Simulation summary

According to PET-OMat-S (machine-learned potential), Mn3Co2Ni (P4/mmm, no. 123) (-1.6% (001) biaxial strain) has an atomic volume of 11.7 Å³/atom.
At the SevenNet-l3i5 (machine-learned potential) level, Hf2TiN3 (P-3m1, no. 164) shows a formation energy per atom of -1.76 eV/atom.
At the PET-MAD-S 1.6 (machine-learned potential) level, Cd5Hg5S2Se8 (Cm) shows a formation energy per atom of -0.51 eV/atom.
At the PBE+D4 level, zincblende SiC (+3% (110) biaxial strain) shows a theoretical smallest direct gap of 4.162 eV. As measured, unstrained SiC (cubic, F-43m) has a smallest direct gap of 6.0 eV (300 K).
At the PBEsol level, MgZnO2 (R-3m) (-2% uniaxial strain along [0001]) shows a softest optical mode frequency at q = 0 (negative if unstable) of 118.0 cm-1, a one-third of the trace of the high-frequency dielectric tensor of 4.088, a direction-averaged n(0) of 2.022 and a birefringence Δn (ne − no) of -0.052.
At the SevenNet-0 (machine-learned potential) level, Ru11Co (Pmm2, no. 25) (remark: without LO-TO splitting) shows a highest phonon wavenumber at q = 0 (without LO–TO splitting) of 249 cm-1.
At the LAK level, Na2TaNbO6 (Pmm2) (remark: doubtful) shows a directionally averaged hole effective mass (harmonic mean) of 1.663 m_e.
According to PBE+D3(BJ), 1T-HfS2 (+1.5% (0001) biaxial strain) (remark: without LO-TO splitting) has a highest phonon wavenumber at q = 0 (without LO–TO splitting) of 325 cm-1. Experimentally, unstrained HfS2 (1T, P-3m1) has a highest zone-centre phonon of 340.2 cm⁻¹ (300 K, Raman scattering).
According to r2SCAN, a free-standing 2D crystal of TiSiTe (at the lattice parameters of ZrSiTe) has a theoretical energy gap of 0.00 eV.
According to CHGNet 0.3.0 (machine-learned potential), InAl5N6 (Cm) (-1.2% biaxial strain in the (100) plane) has an atomic volume of 11.3 Å³/atom.
According to SevenNet-0+D3(BJ) (machine-learned potential), TiSiO4 (F-43m) (-1.5% biaxial strain in the (001) plane) has an atomic volume of 20.6 Å³/atom.
According to PBE, HfNbN2 (P4/mmm, no. 123) has a density of states N(E) averaged over approximately EF ± 0.2 eV of 0.441 states/eV per atom, a shear modulus (VRH average) of 143.5 GPa, a polycrystalline Young's modulus (Hill) of 369.1 GPa, a second-order elastic constant C11 of 466.6 GPa, a second-order elastic constant C12 of 277.1 GPa and a second-order elastic constant C13 of 125.3 GPa.
At the PBEsol level, PbZnSSe (R3m, no. 160) shows a directionally averaged hole effective mass (harmonic mean) of 0.607 m_e.
According to r²SCAN+rVV10, GaBAsP (R3m, no. 160) (uniaxial strain ε = +0.75% along [1-100]) has a softest optical mode frequency at q = 0 (negative if unstable) of 98.87 cm-1.
At the PBEsol level, ordered Ga0.5Al0.5As (P-4m2, no. 115) (-3% (001) biaxial strain) shows a strain along the (001) plane normal of 2.815 %.
At the RPBE level, PbNb2O6 (R3, no. 146) (remark: doubtful: it includes the strain energy of another functional's geometry) shows a formation energy per atom of -2.23 eV/atom.
At the PET-MAD-S 1.6 (machine-learned potential) level, B3NPAs (P3m1) shows a softest optical mode frequency at q = 0 (negative if unstable) of 162.0 cm-1.
According to r2SCAN, IrPt7Si8 (Pm, no. 6) (+3% (100) biaxial strain) has a lattice parameter a of 5.437 Å, a lattice constant b of 7.413 Å, a c lattice constant of 6.151 Å, a calculated density of 11.94 g/cm^3, an average nearest-neighbor distance of 2.418 Å and a shortest Pt–neighbor distance in the first coordination shell of 2.406 Å.
According to PBEsol, Co2PtNi2 (R3m, no. 160) (+1.2% (0001) biaxial strain) has a strain along the (0001) plane normal of -0.775 %.
At the PBE+D4 level, CsAgO (I4/mmm, no. 139) shows a CBM effective mass of 0.50 m_e.
According to PBE+D3, SrMg2CO (P3m1) has a theoretical energy gap of 0.00 eV.
According to PBEsol, IrMn (C2/m, no. 12) (-0.75% (001) biaxial strain) has a lattice parameter a of 4.578 Å, a lattice constant b of 2.663 Å, a c lattice constant of 4.489 Å, a calculated density of 15.96 g/cm^3, an average nearest-neighbor distance of 2.600 Å and a shortest Ir–neighbor distance in the first coordination shell of 2.600 Å.
According to PBE, Fe3CoB4 (Pm, no. 6) (-1.5% (001) biaxial strain) has an atomic volume of 7.8 Å³/atom.
According to PBEsol, Mg4H7F (Amm2, no. 38) (uniaxial strain ∥ [010]: -1.5%, transverse dimensions constant) has an energy difference ΔE with respect to the unstrained lattice of 0.929 meV/atom and a uniaxial stress (tension positive) of -1.670 GPa.
At the PBEsol level, GdRu4Ga8 (I4/mmm, no. 139) (+3% (001) biaxial strain) shows an atomic volume of 15.9 Å³/atom.
According to PBE, Ru3Sb (Pm-3m, no. 221) has a Poisson's ratio from the Hill-averaged bulk and shear moduli of 0.367, a polycrystalline P-wave velocity of 5.256 km/s, a speed of sound (shear waves, polycrystal) of 2.410 km/s and an elastic-constant Debye temperature TD of 323.5 K.
According to PBE, orthorhombic NiGe (Pnma, no. 62) (-1% (010) biaxial strain) has a lattice parameter a of 5.337 Å, a lattice constant b of 3.528 Å, a c lattice constant of 5.780 Å, a calculated density of 8.015 g/cm^3, an average nearest-neighbor distance of 2.348 Å and a shortest Ni–neighbor distance in the first coordination shell of 2.348 Å. As measured, NiGe (Pnma) has a = 5.381, b = 3.428, c = 5.811 Å (diffraction, on the paper's own axes).
According to LDA, Hf5Si3 (P63/mcm, no. 193) has a density of states N(E) averaged over approximately EF ± 0.4 eV of 0.461 states/eV per atom.
At the PBE level, NbP (I41md, no. 109) shows a second-order elastic constant C44 of 105.8 GPa, a Poisson's ratio from the Hill-averaged bulk and shear moduli of 0.257, a polycrystalline P-wave velocity of 7.202 km/s, a speed of sound (shear waves, polycrystal) of 4.119 km/s and an elastic-constant Debye temperature TD of 540.9 K. Measurements on it find a C44 of 109 GPa (tetragonal non-centrosymmetric, single crystal, 77 K, ultrasound pulse-echo).
According to HSE06@PBE, ordered Ge0.5Si0.5O2 (Cmmm, no. 65) (uniaxial strain ε = +1% along [100]) has a theoretical energy gap of 4.58 eV.
According to PBE+U, MgMnGe2O6 (C2/c, no. 15) has a net spin moment of 0.00 μB per atom.
At the PBEsol level, Mn2Ni4AuSi (R-3m, no. 166) shows a formation energy per atom of -0.21 eV/atom.